{"compound": "tetragonal NiAgCu2", "space_group": "P4/mmm", "method": "MACE-MPA-0 (machine-learned potential)", "volume [Å³ per atom]": 13}
{"compound": "hexagonal MnFeAs", "space_group": "P-62m", "experiment": "volume = 13.38 Å³/atom (diffraction)", "method": "PBEsol", "volume [Å³ per atom]": 12}
{"compound": "monoclinic Ga3Al3N4P2", "space_group": "Cm", "method": "PET-MAD-S 1.6 (machine-learned potential)", "volume [Å³ per atom]": 13}
{"compound": "BAl2P2As", "space_group": "Imm2", "method": "PBEsol", "volume [Å³ per atom]": 18}